crystal, symmetry, method, volume per atom [Å3/atom], observed
Fe1 Na1 O2, P31c, r2SCAN meta-GGA, 16.1, Fe1 Na1 O2 (Pna21): volume = 13.60 Å³/atom (diffraction)